Calculated properties

crystal  space group  system  method  remark  result  measured
cubic indium nitride  -  (111) in-plane biaxial strain of +3%  PET-MAD-S 1.6 (machine-learned potential)  without LO-TO splitting  highest zone-center phonon 443 cm-1  InN (F-43m): highest zone-centre phonon = 457 cm⁻¹ (film, Raman scattering)
tetragonal K2NiO2  I4/mmm, no. 139  (001) in-plane biaxial strain of -2%  PBE+U  -  largest spin moment on one atom 1.593 μB  -
trigonal ordered MoS1.5Se0.5  P3m1, no. 156  uniaxially strained by +1% along [1-100]  MACE-MPA-0+D3(BJ) (machine-learned potential)  -  volume 18.4 Å³/atom  -
cubic TiO (titanium monoxide)  Pm-3m, no. 221  -  r2SCAN  doubtful: it includes the strain energy of another functional's geometry  formation energy -2.66 eV/atom  TiO (NaCl type, Fm-3m): formation enthalpy = -517 kJ/mol, or -2.68 eV/atom
trigonal TaSi3C2Ge2  P3m1, no. 156  -  PBE  -  density of states within about 0.2 eV of the Fermi level 0.216 states/eV per atom  -
orthorhombic CoFe  Cmm2, no. 35  (010) in-plane biaxial strain of +4.5%  r2SCAN  doubtful: it includes the strain energy of another functional's geometry  energy relative to the unstrained cell 21.07 meV/atom  -
monoclinic ordered Mg0.5Zn0.5WO4  P2, no. 3  (001) in-plane biaxial strain of +1%  PBE  -  hole mass (harmonic mean over directions) 2.401 m_e; energy relative to the unstrained cell 1.309 meV/atom; mean in-plane stress, positive in tension 2.040 GPa  -
tetragonal ordered Sc0.5In0.5N  P4/mmm, no. 123  -  r2SCAN  doubtful  hole mass (harmonic mean over directions) 0.522 m_e  -
hexagonal MoSTe  P63mc, no. 186  -  PBE+D3(BJ)  -  elastic constant C33 80.16 GPa; elastic constant C44 27.55 GPa  -
hexagonal ordered W0.5Mo0.5S2  P-6m2, no. 187  (0001) in-plane biaxial strain of +2.4%  MACE-MPA-0+D3(BJ) (machine-learned potential)  -  energy relative to the unstrained cell 20.22 meV/atom; mean in-plane stress, positive in tension 7.162 GPa  -
AlSb (aluminum antimonide)  -  -  PBE+D3(BJ)  -  volume 29.5 Å³/atom  volume = 28.86 Å³/atom (diffraction)
cubic Sr2MgIrO6  Fm-3m, no. 225  (001) in-plane biaxial strain of -2.4%  PBE  not the ground state  density 6.644 g/cm³; mean distance to the nearest neighbour 2.091 Å; shortest distance from Ir to its first shell of neighbours 1.908 Å; longest distance from Ir to its first shell of neighbours 1.953 Å; strain normal to the (001) plane 1.809 %  -
tetragonal ordered Hf0.75Zr0.25O2  P-42m, no. 111  -  B3LYP  doubtful: it includes the strain energy of another functional's geometry  energy relative to the Amm2 order -0.149 meV/atom  -
PtNiCu2Al4  Pmmm  -3% biaxial strain in the (001) plane  r2SCAN+rVV10  -  density of states within about 0.2 eV of the Fermi level 0.252 states/eV per atom  -
monoclinic ZrWS4  P2/m, no. 10  -  rVV10  -  density of states within about 0.2 eV of the Fermi level 0.586 states/eV per atom  -
tetragonal ScYAl2N4  P4/mmm, no. 123  -  HSEsol  -  calculated smallest direct gap 1.548 eV  -
rhombohedral Cu2Zn3O5  R3m, no. 160  -  MACE-MPA-0 (machine-learned potential)  -  shear modulus (Hill average) 25.62 GPa; Young's modulus (Hill average) 72.03 GPa; elastic constant C11 186.3 GPa; elastic constant C12 111.5 GPa; elastic constant C13 90.95 GPa; elastic constant C33 185.0 GPa  -
tetragonal ordered AlTe0.5Se0.5  P4/mmm, no. 123  -  TPSS  doubtful  density of states within about 0.2 eV of the Fermi level 0.472 states/eV per atom; mean Fermi velocity 7.999 10⁵ m/s  -
Sb4SeTe5  Cm  at 4 GPa  r2SCAN+rVV10  -  volume 28.7 Å³/atom  -
tetragonal BaEuHf2O6  P4/mmm, no. 123  lattice parameters set to BaEuTi2O6 values  PBEsol  -  mean distance to the nearest neighbour 2.124 Å; mean distance from the Hf site to its 6 nearest neighbours 1.966 Å  -
rhombohedral Sb2Te3 (antimony(III) telluride)  R-3m, no. 166  uniaxially strained by -1.5% along [11-20]  PBE+D3(BJ)  -  volume 31.3 Å³/atom  unstrained Sb2Te3 (R-3m): volume = 31.24 Å³/atom (diffraction)
tetragonal Mo3Al5  P4/mmm, no. 123  shear strain of +1.5% between the [110] and [001] directions  LDA  -  calculated band gap 0.00 eV  -
AlCl3 (aluminium chloride)  -  2D slab, in-plane ε_xx = ε_yy = -1%  PET-MAD-S 1.6+D3(BJ) (machine-learned potential)  -  lowest optical phonon at the zone centre (negative if imaginary) 119.1 cm⁻¹  -
orthorhombic Si2GeO6  C222, no. 21  (001) in-plane biaxial strain of -0.8%  HSE06@PBE  -  calculated smallest direct gap 6.609 eV  -
monoclinic ordered MoSe0.75S1.25  Cm, no. 8  -3.6% (100) biaxial strain, out-of-plane dimension fixed  PET-OMat-S+D3(BJ) (machine-learned potential)  -  energy relative to the unstrained cell 39.00 meV/atom; mean in-plane stress, positive in tension -10.20 GPa  -
LiCuZr4Sb6  I-42m  -3% uniaxial strain along [110]  vdW-DF-cx  -  density of states within about 0.4 eV of the Fermi level 0.556 states/eV per atom; uniaxial stress, positive in tension -2.344 GPa  -
TaSiC2  P3m1  +4.5% biaxial strain in the (0001) plane  PBE  -  strain normal to the (0001) plane -2.787 %  -
hexagonal WSnS4  P-6m2, no. 187  -  HSE06  -  calculated band gap 0.55 eV  -
orthorhombic ordered Cd0.25Mg0.75Se0.25Te0.75  Pmm2, no. 25  -  PBEsol  -  formation energy -0.77 eV/atom  -
NaY2CuS4  Cmcm  +1.5% uniaxial strain along [001]  PBEsol  -  calculated smallest direct gap 0.942 eV  -
hexagonal CoAl (cobalt aluminide)  P63/mmc, no. 194  -  PET-OMat-S (machine-learned potential)  -  volume 12.3 Å³/atom  -
orthorhombic Mn2Co3Ni3  Pmm2, no. 25  -  r2SCAN  doubtful: it relaxed to a cell whose proportions differ from the given one's by over 8%  density of states within about 0.2 eV of the Fermi level 0.580 states/eV per atom; spin polarisation near the Fermi level -46.43 %; largest spin moment on one atom 3.573 μB  -